## Sc₃Ag₃VSe₈ (space group R-3m)
GGA-PBEsol results
cell volume per atom: 22 A^3/atom

## NbWRuNi₅ (space group Pmm2)
GGA-PBEsol results
cell volume per atom: 12 A^3/atom

## Sr₂Pd₃Sb₄ (space group P-4m2)
PET-OMat-S (machine-learned potential) results
cell volume per atom: 26 A^3/atom

## Sc₂Ni₉Ga (space group P4/mmm), (001) in-plane biaxial strain of +1.2%
r²SCAN results
remark: doubtful
cell volume per atom: 12 A^3/atom

## ReHfSe₄ (space group Cmmm)
PET-OMat-S (machine-learned potential) results
cell volume per atom: 24 A^3/atom

## Mg₆SnAl (space group P4/mmm), (100) in-plane biaxial strain of +1.5%
vdW-DF2 results
cell volume per atom: 23 A^3/atom

## Hf₂Ti₂N (space group Cmmm)
r²SCAN results
cell volume per atom: 17 A^3/atom

## Sc₅P₄Se (space group Immm)
SevenNet-l3i5 (machine-learned potential) results
cell volume per atom: 19 A^3/atom

## calcite-type NiCO₃, ε_[1-100] = -1%, uniaxial
GGA-PBEsol results
remark: not the ground state
cell volume per atom: 9 A^3/atom
experimental value: unstrained NiCO3 (R-3c): volume = 8.98 Å³/atom (diffraction)

## InGa₆N₇ (space group R3m), ε_[1-100] = -0.5%, uniaxial
GGA-PBEsol results
cell volume per atom: 12 A^3/atom

## Cd₄HgS₂Te₃ (space group Cm)
GGA-PBEsol results
cell volume per atom: 30 A^3/atom

## ZnSnSb₂ (space group I-42d), ε_[100] = -1.5%, uniaxial
r²SCAN+SOC results
cell volume per atom: 31 A^3/atom

## rocksalt CdTe (space group Fm-3m), (111) in-plane biaxial strain of +1.5%
PET-MAD-S 1.6 (machine-learned potential) results
cell volume per atom: 29 A^3/atom
experimental value: unstrained CdTe (F-43m): volume = 34.01 Å³/atom (diffraction)

## YZn₂SbO₆ (space group R3)
GGA-PBEsol results
cell volume per atom: 12 A^3/atom

## VCuTe₂ (space group P2₁/m)
GGA-PBEsol results
cell volume per atom: 22 A^3/atom

## TiSnS₂Se₂ (space group Cm)
HSE06+D3(BJ) results
cell volume per atom: 22 A^3/atom

## ZrTiSe₄ (space group P2/m)
r²SCAN+D3(BJ) results
cell volume per atom: 24 A^3/atom
experimental value: volume = 23.13 Å³/atom (diffraction)

## PtCoO₂ (space group R-3m), ε_[1-100] = -1%, uniaxial
GGA-PBEsol results
cell volume per atom: 10 A^3/atom

## VCu₂Ge (space group I4/mmm), ε_[110] = +2%, uniaxial
LDA results
cell volume per atom: 12 A^3/atom

## Na₃BrI₂ (space group Cm)
GGA-PBEsol results
cell volume per atom: 40 A^3/atom

## AgFe₂SbTe₄ (space group Aem2), (001) in-plane biaxial strain of -1.2%
r²SCAN results
remark: doubtful: it relaxed to a cell whose proportions differ from the given one's by over 8%
cell volume per atom: 31 A^3/atom

## cubic SrTiO₃, (111) in-plane biaxial strain of -1.2%
mBEEF results
cell volume per atom: 12 A^3/atom
experimental value: unstrained SrTiO3 (Pm-3m): volume = 11.91 Å³/atom (diffraction)

## ilmenite-type MnGeO₃ (space group R-3), (0001) in-plane biaxial strain of -0.5%
GGA-PBEsol results
cell volume per atom: 10 A^3/atom
experimental value: unstrained MnGeO3 (Pbca): volume = 12.20 Å³/atom (diffraction)

## Cd₅Hg₂Se₇ (space group R3m)
HSE06 results
cell volume per atom: 29 A^3/atom